orthorhombic ditantalum pentoxide (Ta₂O₅) (Cmmm, #65) by LDA -> computed smallest direct gap 2.439 eV [lab value: Ta2O5 (Amm2): band gap = 4.0 eV (powder, diffuse reflectance)]
rhombohedral ordered Cd₀.₅Zn₀.₅Se₀.₅Te₀.₅ (R3m, #160), constrained to the PbZnSeTe lattice by LDA (VWN) -> density of states within about 0.2 eV of the Fermi level 0.406 states/eV per atom, mean Fermi velocity 4.196 10⁵ m/s
rutile tantalum(IV) oxide by PBE -> density 9.814 g/cm³, mean distance to the nearest neighbour 2.027 Å, lattice constant a 4.997 Å, lattice constant c 2.886 Å, mean distance from the Ta site to its 6 nearest neighbours 2.066 Å [lab value: density = 10 g/cm³ (tetragonal, 298 K), a = 4.71, c = 3.06 Å (rutile)]
InGaAlSb3 (Cm), started as Cm (form 2) by MACE-MPA-0+D3(BJ) (machine-learned potential) -> energy relative to the Cm (form 1) structure -6.28 meV/atom
6H-SiC (P63mc) by GW (G₀W₀@PBE) -> computed smallest direct gap 4.056 eV [lab value: SiC (cubic, F-43m): smallest direct gap = 6.0 eV (300 K)]
monoclinic zirconium chloride (ZrCl₄) (P2/c, #13), uniaxial strain ε = -1.5% along [010] by MACE-MPA-0+D3(BJ) (machine-learned potential) -> volume 28.2 Å³ per atom [lab value: unstrained ZrCl4 (P2/c): volume = 27.82 Å³/atom (diffraction)]
Sc3BPb (Pm-3m) by PET-MAD-S 1.6 (machine-learned potential) -> lowest optical phonon at the zone centre (negative if imaginary) 110.2 cm⁻¹
cubic Ag₃CdNiSe₄ (silver cadmium nickel selenide) (P4̄3m, #215), alternating spin-up and spin-down (001) planes by PBEsol -> density of states within about 0.4 eV of the Fermi level 0.756 states/eV per atom, largest spin moment on one atom 0.481 μB
tetragonal ordered Zn₀.₅Cd₀.₅O (P4/mmm, #123) by LDA -> volume 11.2 Å³ per atom
monoclinic Pd₂CuSn intermetallic (P2₁/m, #11) by PBE -> volume 16.0 Å³ per atom
monoclinic HfTi₂TaSi₈ (hafnium titanium tantalum silicide) (Pm, #6), at a pressure of 6 GPa by r²SCAN -> computed band gap 0.00 eV
monoclinic ordered Na₀.₅Li₀.₅IrO₂ (P2/m, #10), (010) plane strained biaxially by +2.4% by PBE (remark: doubtful) -> hole mass (harmonic mean over directions) 2.714 m_e